At the PBEsol level, the (110) surface of beta-mercury(II) sulfide (16.7 Å thin film) shows an EA of 5.26 eV.

At the PBEsol level, LaNi2Ge2 (space group Fmmm) shows a cell length a of 5.860 Å, a b of 5.890 Å, a unit cell dimension c of 9.782 Å, a ρ of 7.899 g/cm3, a nearest-neighbor distance averaged over all atoms of 2.533 Å and a mean interatomic distance between germanium and its 5 nearest neighbouring atoms of 2.418 Å.

According to PET-OMat-S (machine-learned potential), the neutral B interstitial in NiCo2Ge2 (space group P3m1) (30-site supercell, all Δμ = 0 relative to the elemental phases) has a defect formation enthalpy ΔHf of 0.23 eV.

At the RPBE level, the (010) surface of PdCuSn2 (space group Pnnm) (14.1 Å film) (remark: doubtful: it includes the strain energy of another functional's geometry) shows a specific surface energy of 0.76 J/m2.

At the PBE level, ordered PbZr0.5Ti0.5O3 (space group Imm2) shows an enthalpy of formation of -2.39 eV per atom.

According to PBEsol, BiSb3Se2Te4 (space group Cm) has an enthalpy of formation of -0.18 eV per atom.

At the rev-vdW-DF2 level, Sn2SbGaTe5 (space group P3m1) shows a D(E) averaged from about 0.4 eV below to about 0.4 eV above EF of 0.420 states/eV per atom.

At the PBEsol level, the (110) surface of LaSb2 (space group Cmce) (6.7 Å film) shows a D(E) averaged from about 0.2 eV below to about 0.2 eV above EF of 0.398 states/eV per atom.

According to LDA, ordered Sn0.5Ge0.5N (space group Ima2) (remark: doubtful: it includes the strain energy of another functional's geometry) has an enthalpy of formation of -0.18 eV per atom.

At the PBEsol level, KF (space group Fm-3m) shows an enthalpy of formation of -2.71 eV per atom. When it is measured, the formation enthalpy is -568.7 kJ/mol (298 K, thermochemical table).

According to PBE+D3(BJ), neutral Se on the S site in ordered AlTe0.5Se0.25S0.25 (space group P3m1) (supercell size: 32 atoms) has an average displacement of first-nearest-neighbor atoms away from the defect site of 0.063 Å and a maximum displacement of a host atom from its unrelaxed position of 0.063 Å.

According to PBE, Ga on the Pt site in W6RhPt (space group P4/mmm) (1-in-4 replacement) has a D(E) averaged from about 0.4 eV below to about 0.4 eV above EF of 0.771 states/eV per atom.

At the r2SCAN level, the (11-20) surface of ordered SnS0.5Se0.5 (space group R-3m) (4.1 Å thin film) shows an EA of 3.56 eV.

According to PBEsol, the (11-20) surface of In4GaAs2Sb3 (space group R3m) (4.4 Å film) has a VBM depth below vacuum of 4.93 eV.

At the HSE06 level, the (11-20) surface of ordered Mg0.5Cd0.5S0.5Te0.5 (space group R3m) (6.5 Å thin film) shows a calculated minimum direct energy gap of 2.851 eV.

According to PBE, a (110) slab of NiAl (nickel monoaluminide) (t ≈ 12 Å, outermost Al atoms replaced with Fe) has a work function Φ of 4.68 eV.

At the PBE level, the (11-20) surface of InGaAlAs3 (space group P3m1) (8.3 Å film) shows a VBM depth below vacuum of 5.08 eV.

At the r²SCAN+rVV10 level, ordered W0.25Mo0.75Te2 (space group Pmm2) shows a cell length a of 3.546 Å, a b of 14.21 Å and a unit cell dimension c of 6.143 Å.

At the PBE level, ordered In0.75Ga0.25Sb (space group Cm) shows a bulk elastic modulus of 38 GPa.

At the PBE+D3(BJ) level, a two-dimensional structure of Ta2NiS5 (tantalum nickel sulfide) (space group Cmcm) (2 layers thick) shows a nearest-neighbor distance averaged over all atoms of 2.341 Å, a vertical distance between the top and bottom atoms of 10.15 Å and an average interlayer distance d of 6.030 Å.

According to PBE, Sb substituting for Se in Pb2SSe (space group R-3m) (1 in 7) has a cell length a of 4.330 Å, a unit cell dimension c of 21.24 Å, an average nearest-neighbor distance at the 6-coordinate dopant site of 3.111 Å and a volume change per atom of 0.160 %.

According to rSCAN, the (010) surface of Ga2AlNP2 (space group Cm) (7.3 Å thin film) has an EA of 3.80 eV.

At the SCAN level, SbVC2 (space group R3m) (remark: doubtful: it includes the strain energy of another functional's geometry) shows an enthalpy of formation of 0.72 eV per atom.

According to HSE06@PBE, the (100) surface of rutile tin(IV) oxide (space group P4_2/mnm) (4.8 Å thin film) has a VBM depth below vacuum of 9.37 eV. Experimentally, SnO2 (rutile, P42/mnm) has an ionisation energy of 8.5 eV.

According to PBE, the (111) surface of Cu3Ni (space group Pm-3m) (4.1 Å thin film) (remark: doubtful: it includes the strain energy of another functional's geometry) has a specific surface energy of 1.86 J/m2.

According to HSE06@PBE, the (010) surface of In2AlN3 (space group Imm2) (20.3 Å thin film) has an EA of 4.35 eV.

At the PBE level, Heusler Ni2MnSn shows a D(E) averaged from about 0.2 eV below to about 0.2 eV above EF of 0.648 states/eV per atom, a mean Fermi velocity ⟨vF⟩ of 4.501 10⁵ m/s, a spin polarisation in the vicinity of the Fermi level of -26.23 % and a largest local spin magnetic moment μ_spin of 3.583 Bohr magnetons.

According to PBEsol, the (11-20) surface of InGaNAs (space group P3m1) (3.7 Å film) has a specific surface energy of 0.50 J/m2.

At the PBE level, the (100) surface of Cu2MnSn (space group Ama2) (8.5 Å film) (remark: not the ground state) shows a magnetic moment per atom of 0.88 Bohr magnetons per atom.

According to PBEsol, Hg substituting for Li in ferroelectric LiTaO3 (space group R3c) (1 in 8) has a substitution energy of 5.85 eV.

According to PBEsol, Mg16O15N (space group Im-3m) has a cell length a of 8.447 Å.

According to PBE+D3(BJ), Br substituting for S (site 3 of 4) in NbW3S8 (space group Pmm2) (1 in 16) has a substitution energy of 0.00 eV.